PET-MAD-S 1.6 (machine-learned potential) predicts that Ta2O5 (C2/m) (-1.6% uniaxial strain along [010]) has a volume of 17.6 Å³ per atom. Measurements on unstrained Ta2O5 (Pmmm) find a volume of 12.73 Å³/atom (diffraction).
LDA predicts that CoPtPdMn (No. 47) (remark: not the ground state) has a net moment of 1.44 μB per atom.